Zr$_{3}$N$_{2}$ (R-3m), at 3 GPa | DFT (r2SCAN) (remark: without LO-TO splitting) | highest optical phonon frequency at Γ: 494 cm^-1
GeBiTe$_{3}$ (R-3), uniaxially strained by +4.5% along [1-100] | PET-OMat-S+D3(BJ) (machine-learned potential) (remark: without LO-TO splitting) | highest optical phonon frequency at Γ: 278 cm^-1
aluminum orthotantalate (AlTaO$_{4}$) (Cmmm) | SG4 (remark: without LO-TO splitting) | highest optical phonon frequency at Γ: 841 cm^-1
NaAg$_{2}$ScCl$_{6}$ (R-3), uniaxially strained by +2% along [1-100] | DFT-PBEsol (remark: without LO-TO splitting) | highest optical phonon frequency at Γ: 279 cm^-1
Li$_{2}$AgSbS$_{4}$ (I-42m) | DFT-PBEsol (remark: without LO-TO splitting) | highest optical phonon frequency at Γ: 391 cm^-1
TaMo7 (P4/mmm) | hybrid DFT (HSE06) (remark: without LO-TO splitting) | highest optical phonon frequency at Γ: 267 cm^-1
In$_{2}$PbF$_{4}$ (I4/mmm) | DFT (LDA) (remark: without LO-TO splitting) | highest optical phonon frequency at Γ: 346 cm^-1
SrCuGe (P6$_{3}$/mmc), under biaxial strain of +0.8% in the (11-20) plane | DFT (r2SCAN) (remark: without LO-TO splitting) | highest optical phonon frequency at Γ: 223 cm^-1
L10 MnNi | DFT-PBEsol (remark: without LO-TO splitting) | highest optical phonon frequency at Γ: 256 cm^-1
NiAs-type PtSn, under biaxial strain of -1.5% in the (0001) plane | DFT (r2SCAN) (remark: without LO-TO splitting) | highest optical phonon frequency at Γ: 183 cm^-1
KTlCd$_{2}$F$_{4}$Cl$_{2}$ (I4mm), at 1 GPa | DFT-PBEsol (remark: without LO-TO splitting) | highest optical phonon frequency at Γ: 431 cm^-1
kesterite-type CZGeS, +3% equibiaxial strain in (100), other strain components zero | PET-OMAD-S+D3(BJ) (machine-learned potential) (remark: without LO-TO splitting) | highest optical phonon frequency at Γ: 345 cm^-1
ordered Ge$_{0.5}$Si$_{4.5}$C (Pmm2) | GFN1-xTB (tight binding) (remark: without LO-TO splitting) | highest optical phonon frequency at Γ: 513 cm^-1
dicalcium stannate (Ca$_{2}$SnO$_{4}$) (Pbam) | DFT (r2SCAN) (remark: without LO-TO splitting) | highest optical phonon frequency at Γ: 624 cm^-1
barium orthothiosilicate (Ba$_{2}$SiS$_{4}$) (P2$_{1}$/m), in the Sr$_{2}$SiS$_{4}$ lattice | hybrid DFT (HSE06) (remark: without LO-TO splitting) | highest optical phonon frequency at Γ: 562 cm^-1
ScSnO2 (R-3m) | SevenNet-0 (machine-learned potential) (remark: without LO-TO splitting) | highest optical phonon frequency at Γ: 526 cm^-1
MgBePH (P3m1) | DFT (r2SCAN) (remark: without LO-TO splitting) | highest optical phonon frequency at Γ: 1531 cm^-1
ZrSi$_{5}$N$_{8}$ (R-3m) | PET-MAD-S 1.6+D3(BJ) (machine-learned potential) (remark: without LO-TO splitting) | highest optical phonon frequency at Γ: 956 cm^-1
aluminium nitride (AlN) (R3m), at 2.5 GPa | DFT-PBEsol (remark: without LO-TO splitting) | highest optical phonon frequency at Γ: 855 cm^-1; vs experimental value: AlN (F-43m): highest zone-centre phonon = 646 cm⁻¹ (film, infrared spectroscopic ellipsometry)
Fr$_{5}$HBr$_{4}$ (I4/m) | DFT-PBEsol (remark: without LO-TO splitting) | highest optical phonon frequency at Γ: 411 cm^-1
HfNb$_{2}$C$_{3}$ (P-3m1) | MACE-MPA-0 (machine-learned potential) (remark: without LO-TO splitting) | highest optical phonon frequency at Γ: 576 cm^-1
ordered Mg$_{0.5}$Hg$_{0.5}$Se$_{0.5}$Te$_{0.5}$ (P3m1) | DFT (r2SCAN) (remark: without LO-TO splitting) | highest optical phonon frequency at Γ: 285 cm^-1
Ti$_{2}$PtPdGa$_{2}$ (P-6m2), at 12 GPa | HSEsol (remark: without LO-TO splitting) | highest optical phonon frequency at Γ: 343 cm^-1
Sc$_{6}$PdAuIn$_{4}$ (I4/mmm) | PET-MAD-S 1.6 (machine-learned potential) (remark: without LO-TO splitting) | highest optical phonon frequency at Γ: 233 cm^-1